Calculated properties

Crystal, Symmetry, Theory, Remark, Result, experiment
L12 FePt3, No. 221, optB86b-vdW, not the ground state, "elastic stiffness c12 200.3 GPa; elastic stiffness c44 104.0 GPa; largest single-site spin moment (m_max) 3.204 μ_B; νH 0.345; speed of sound (longitudinal, polycrystalline) 4.397 km s⁻¹; polycrystalline transverse sound velocity 2.140 km s⁻¹", "ordered moment = 3.3 μB (for Fe, neutron diffraction)"
tetragonal iron, No. 139, DFT (PBEsol), -, net spin moment 0.00 Bohr magnetons per atom, "Fe (bct, I4/mmm): saturation moment per atom = 2.2 μB (40 K, 0.8 nm film on MgO(001), Au capped, polarised neutron reflection)"